Computed values

Task: estimate the DFT-PBEsol result for As2CuSn (I-42d).
Answer: volume 23 A^3/atom

Task: estimate the DFT (LDA) result for Ba2CuS3 (Immm).
Answer: lowest zone-center optical phonon frequency (negative if imaginary) 62.03 1/cm

Q: What does SevenNet-0 (machine-learned potential) give for ZnRhIn2 (P4/mmm) (remark: without LO-TO splitting)?
A: The maximum zone-center phonon frequency (no LO-TO splitting) is 162 1/cm.

Task: estimate the r2SCAN+D3(BJ)-ATM result for TiSi3C4 (Pmm2) (+0.5% biaxial strain in the (001) plane).
Answer: lowest zone-center optical phonon frequency (negative if imaginary) 206.6 1/cm, mean electronic dielectric constant ε_∞ 9.170 and long-wavelength index of refraction (isotropic average) 3.028

Q: What does DFT-HSE06 give for As2KTa (I-42d) (+1.6% biaxial strain in the (001) plane)?
A: The theoretical minimum vertical band gap is 1.117 eV, the E(ε) − E(0) is 1.732 meV per atom and the average in-plane stress (tensile positive) is 0.511 GPa.

Q: What does RPA@r2SCAN give for AlNiRuTi (F-43m)?
A: The formation energy per atom is -0.7 eV per atom.

Q: What does SOGGA give for akimotoite (MgSiO3) (R-3) (+1.5% uniaxial strain along [0001])?
A: The volume is 9 A^3/atom.
In the lab, unstrained MgSiO3 (R-3) shows a volume of 8.75 Å³/atom (diffraction).

Q: What does DFT-HSE06 give for InPt2SrTi (I-4m2) (on the lattice of SrTiPt2Al) (remark: without LO-TO splitting)?
A: The maximum zone-center phonon frequency (no LO-TO splitting) is 238 1/cm.

Q: What does HSE06+BSE give for C2CaN2Se2 (C2/c)?
A: The binding energy of the first direct exciton is 1.018 eV and the refractive index at 589 nm including excitonic effects is 2.192.

Q: What does DFT-PBEsol give for N6NbRu2Zr3 (P3m1)?
A: The lowest zone-center optical phonon frequency (negative if imaginary) is 87.81 1/cm.

Q: What does DFT-HSE06 give for RuPt2Al4 (R-3m) (-2% uniaxial strain along [0001])?
A: The volume is 15 A^3/atom.

Task: estimate the DFT-r2SCAN result for ClHIK (Pm) (at 8 GPa).
Answer: volume 23 A^3/atom

Task: estimate the MACE-MPA-0 (machine-learned potential) result for Al2InMgSr2 (Cm).
Answer: volume 28 A^3/atom

Q: What does DFT-r2SCAN give for AsBaK (F-43m)?
A: The lowest zone-center optical phonon frequency (negative if imaginary) is 104.7 1/cm, the mean phonon thermal conductivity κ_ph at a temperature of 300 K is 3.022 W m⁻¹ K⁻¹ and the average κ_L at 300 K (isotopically pure) is 3.030 W m⁻¹ K⁻¹.

Task: estimate the r2SCAN+rVV10 result for B2Cu2Mg (I4/mmm).
Answer: volume 10 A^3/atom

Q: What does vdW-DF3-opt2 give for AgRbTe (P-6m2) (remark: without LO-TO splitting)?
A: The maximum zone-center phonon frequency (no LO-TO splitting) is 140 1/cm.